- Ba2LaCr3O9 in C2: DFT-r2SCAN largest on-site spin moment 2.640 Bohr magnetons
- tetragonal rutile VO2: DFT-PBEsol DOS within ~0.2 eV of EF 0.507 states/eV per atom, degree of spin polarisation around EF 82.87 %, largest on-site spin moment 1.016 Bohr magnetons
- MgSiO3 in C2/m, no. 12, +1% biaxial strain in the (001) plane: DFT (LDA) (remark: doubtful) hole effective mass mh* harmonically averaged over directions 6.419 m_0
- Cs2AgSbI6 in P4/mmm, no. 123: DFT-r2SCAN (remark: doubtful: it includes the strain energy of another functional's geometry) E_f -1.05 eV atom⁻¹
- CdZnCl4, free-standing 2D crystal: PBEsol+D3(BJ) in-plane ⟨Y2D⟩ 36.62 N/m
- MoReSn2Se8 in P3m1, on the lattice of MoReSn2S8: DFT-PBE calculated electronic band gap 0.00 eV
- Sc4Se3Te3 in C2, no. 5: DFT-PBEsol maximum distance from Te to its first-shell neighbors 2.936 Å
- TiCoNi2Al2 in Amm2, no. 38, +1.6% uniaxial strain along [010], other dimensions held: DFT-PBEsol calculated electronic band gap 0.00 eV
- In2O3 in Pnma, no. 62: DFT-PBE cell volume per atom 12.8 Å³/atom [experimental value: In2O3 (R-3c): volume 12.61 Å³/atom (diffraction)]
- Zn2SSe in R3m: DFT-PBE energy relative to the P63mc phase -1.73 meV atom⁻¹
- Ti2GeSi3 in C222, +0.75% uniaxial strain along [001]: DFT-r2SCAN cell volume per atom 14.5 Å³/atom
- TiRu2IrO8 in Cmm2, no. 35: DFT (LDA) unit-cell edge length a 6.335 Å, lattice constant b 6.387 Å, unit cell dimension c 6.068 Å, calculated density 7.713 g cm⁻³, mean nearest-neighbour distance 1.930 Å
- Y2Re4SiGeC2 in Amm2, no. 38, +1.6% biaxial strain in the (001) plane: DFT-PBEsol unit-cell edge length a 7.432 Å, lattice constant b 3.999 Å, unit cell dimension c 10.68 Å, calculated density 10.96 g cm⁻³, mean nearest-neighbour distance 2.212 Å, shortest center-to-vertex distance in the Ge coordination polyhedron 2.538 Å
- Ti2MnOs in Fm-3m, no. 225: DFT-PBE unit-cell edge length a 6.091 Å, calculated density 10.02 g cm⁻³, mean nearest-neighbour distance 2.638 Å, shortest center-to-vertex distance in the Mn coordination polyhedron 2.638 Å, maximum distance from Mn to its first-shell neighbors 2.638 Å
- InGa3Te2Se2 in P3m1, no. 156: PBE+D3(BJ) unit-cell edge length a 3.995 Å, unit cell dimension c 16.36 Å, calculated density 5.414 g cm⁻³, mean nearest-neighbour distance 2.574 Å, shortest center-to-vertex distance in the Ga coordination polyhedron 2.446 Å, maximum distance from Ga to its first-shell neighbors 2.650 Å
- GeSi3O8 in P312, P312 order with 50% unlike pairs: DFT-PBE (remark: doubtful: it includes the strain energy of another functional's geometry) energy relative to the P3 ordering 0.079 meV atom⁻¹
- KSbS2 in C2/c, no. 15, +2.25% shear strain between [001] and [010]: DFT-PBEsol electron effective mass 0.45 m_0
- CrMoC2 in R-3m: rSCAN DOS within ~0.2 eV of EF 0.430 states/eV per atom, mean carrier speed at the Fermi energy 3.788 10⁵ m/s, degree of spin polarisation around EF 22.92 %, largest on-site spin moment 2.362 Bohr magnetons
- GaAlB2N4 in Cm, no. 8, -1% biaxial strain in the (100) plane: rVV10 calculated Eg (direct) 4.104 eV
- KNa3Ga6 in I4mm, at 3 GPa: DFT-r2SCAN cell volume per atom 22.3 Å³/atom
- Ti3Pt2NiGe3 in I-4m2, no. 119: DFT-PBE calculated Eg (direct) 0.783 eV
- 8H-ZnS, +0.8% biaxial strain in the (0001) plane: Stillinger-Weber (force field) strain-induced change in total energy 0.752 meV atom⁻¹, half-trace of the in-plane stress tensor (compression negative) 0.745 GPa
- BiRuFe2O6 in R3, at 5 GPa: DFT-PBEsol (remark: not the ground state) cell volume per atom 10.6 Å³/atom
- HfTiSi4 in Amm2, no. 38: DFT-r2SCAN DOS within ~0.2 eV of EF 0.210 states/eV per atom